crystal, space group, experimental value, theory, volume [Å^3/atom]
Ti6Pb2O, P-3m1, -, DFT-r2SCAN, 16.6
Ca₂HgSe₃, "Cc, No. 9", -, r²SCAN+rVV10, 32.8
Ho₈CoCu₈Pb₇, "Fmm2, No. 42", -, DFT-PBEsol, 20.8
Ba₈TiW₁₆O₅₁(TeO₃)₇, "Cm, No. 8", -, DFT-r2SCAN, 14.9
A15 Nb₃Ir, -, volume 16.92 Å³/atom (diffraction), DFT-r2SCAN, 17.1
TiAl3-type VPt₃, -, volume 14.58 Å³/atom (diffraction), DFT-r2SCAN, 14.7
Nb₈Mn, "I4/mmm, No. 139", -, DFT-r2SCAN, 17.5
Cd16Be7SnO24, Pm, -, r²SCANh, 12.5